{"compound": "indium tantalate", "space_group": "Cmmm", "system": "same cell size and shape as GaTaO4", "method": "PBEsol", "remark": "without LO-TO splitting", "maximum zone-center phonon frequency (no LO-TO splitting) [cm-1]": 946, "experiment": "unstrained InTaO4 (P2/c): highest zone-centre phonon = 829 cm⁻¹ (powder, Raman scattering)"}
{"compound": "Sr2PdPt", "space_group": "R3m", "method": "HSE12", "remark": "without LO-TO splitting", "maximum zone-center phonon frequency (no LO-TO splitting) [cm-1]": 175}
{"compound": "chalcopyrite silver indium selenide", "system": "-4.5% uniaxial deformation along [110], cell otherwise fixed", "method": "HSE06", "remark": "without LO-TO splitting", "maximum zone-center phonon frequency (no LO-TO splitting) [cm-1]": 222, "experiment": "unstrained AgInSe2 (I-42d): highest zone-centre phonon = 219 cm⁻¹ (single crystal, polarised far-infrared reflectivity at room temperature)"}
{"compound": "CdIn2GeO6", "space_group": "R3", "method": "MACE-MPA-0 (machine-learned potential)", "remark": "without LO-TO splitting", "maximum zone-center phonon frequency (no LO-TO splitting) [cm-1]": 594}
{"compound": "NiFe5", "space_group": "P4/mmm", "system": "-1.5% [001] uniaxial strain", "method": "PBEsol", "remark": "not the ground state; without LO-TO splitting", "maximum zone-center phonon frequency (no LO-TO splitting) [cm-1]": 347}
{"compound": "TiWZrN2", "space_group": "Cc", "method": "MACE-MPA-0 (machine-learned potential)", "remark": "without LO-TO splitting", "maximum zone-center phonon frequency (no LO-TO splitting) [cm-1]": 484}
{"compound": "Au2Pd3Ba", "space_group": "P6/mmm", "method": "PBEsol", "remark": "without LO-TO splitting", "maximum zone-center phonon frequency (no LO-TO splitting) [cm-1]": 207}
{"compound": "InZnIrZr", "space_group": "F-43m", "system": "-1% [110] uniaxial strain", "method": "HSE06", "remark": "doubtful: differences from other cells or methods may come from unequal k-meshes, smearings or other settings; without LO-TO splitting", "maximum zone-center phonon frequency (no LO-TO splitting) [cm-1]": 203}